DFT results

Ga3Al5N8 (P3m1) by PBEsol => cell volume per atom 11 Å3/atom
monoclinic NbCdCl$_4$ (C2/m) by rVV10 => cell volume per atom 26 Å3/atom
cubic AgGa$_7$ (Fm$\bar{3}$m) by PBEsol => cell volume per atom 17 Å3/atom
tetragonal ordered GaP$_{0.2}$As$_{0.8}$ (I$\bar{4}$m2) by MS1 => cell volume per atom 22 Å3/atom
hexagonal BeZn$_2$OTe$_2$ (P6$_3$mc) by r2SCAN => cell volume per atom 21 Å3/atom
half-Heusler TiPtGe (F$\bar{4}$3m), uniaxial [001] strain of -1% by HSE06 => cell volume per atom 17 Å3/atom
Sn3Si11 (R3m) by PBEsol => cell volume per atom 23 Å3/atom
triclinic Sr$_2$ZnAlIn$_2$ (P1) by r2SCAN => cell volume per atom 27 Å3/atom
W4Si3Ge5 (Imm2) by HISS+SOC => cell volume per atom 14 Å3/atom
monoclinic HfZrS$_2$Se$_2$ (Cm) by r2SCAN+D3(BJ) => cell volume per atom 24 Å3/atom
δ′-NbN (P63/mmc), +1.5% uniaxial strain along [1-100] by CHGNet 0.3.0 (machine-learned potential) => cell volume per atom 11 Å3/atom; vs measured: unstrained NbN (P63/mmc): volume 10.55 Å³/atom (diffraction)
hexagonal Ta$_4$GaGeC$_2$ (P$\bar{6}$m2) by SOGGA => cell volume per atom 14 Å3/atom